| formula | space group | system | lab value | method | remark | result |
|---|---|---|---|---|---|---|
| polar Pca2₁ phase of ZrO2 with 12.5 cat.% Sc and compensating vacancies on 3.12% of O sites | - | σ = 0, single SQS configuration, Zr28Sc4O62 | - | DFT (LDA) | not checked against measurements; the polar phase is strongly distorted | lattice constant a 5.148 Å; lattice constant b 5.025 Å; lattice constant c 5.049 Å |
| rock salt Al0.67Sc0.33N with Be on 12.5% of the cation sites and compensating vacancies on 4.17% of the N sites | - | stress-free, one quasi-random Al26Sc16Be6N46 cell | - | DFT-PBEsol | not checked against measurements | lattice constant a 4.221 Å |
| GaN, layered hexagonal, buckling suppressed by constraint, Gd dopant on 16.7% of cation sites | - | lattice-matched in plane to wurtzite (0001), biaxially strained by -2%, one SQS supercell (Ga40Gd8N48) | - | r2SCAN+rVV10 | not checked against measurements | lattice constant a 3.224 Å; lattice constant c 5.765 Å |
| beta1-ZnNi | P4/mmm, #123 | - | a = 2.751, c = 3.211 Å (tetragonal) | DFT-PBEsol | - | lattice constant a 2.6657 Å; lattice constant c 3.2287 Å |
| wurtzite GaN with Zn on 16.7% of the cation sites and Ti on 16.7% of the cation sites | - | (0001) film at -2% biaxial strain, one quasi-random Ga32Zn8Ti8N48 cell | - | r2SCAN+rVV10 | not checked against measurements | lattice constant a 3.145 Å; lattice constant c 5.255 Å |
| rock-salt ZnO co-doped with 4.17 at.% Li and 4.17 at.% Ga (cation basis) | - | σ = 0, single SQS configuration, Zn44Li2Ga2O48 | - | DFT-r2SCAN | not checked against measurements | lattice constant a 4.259 Å |
| D019 Al3Y | P63/mmc | - | a = 6.276, c = 4.582 Å | DFT-r2SCAN | - | lattice constant a 6.297 Å; lattice constant c 4.571 Å |
| rutile TiO2 | - | (101) film strained 50% of the way to the lattice of MoO2, space group P1, the ideal rutile cell's axes | - | DFT-PBEsol | not checked against measurements | lattice constant a 4.611 Å; lattice constant b 4.719 Å; lattice constant c 2.926 Å; volume per formula unit 31.83 Å³; largest deviation of a cell angle from 90° 1.3 degrees |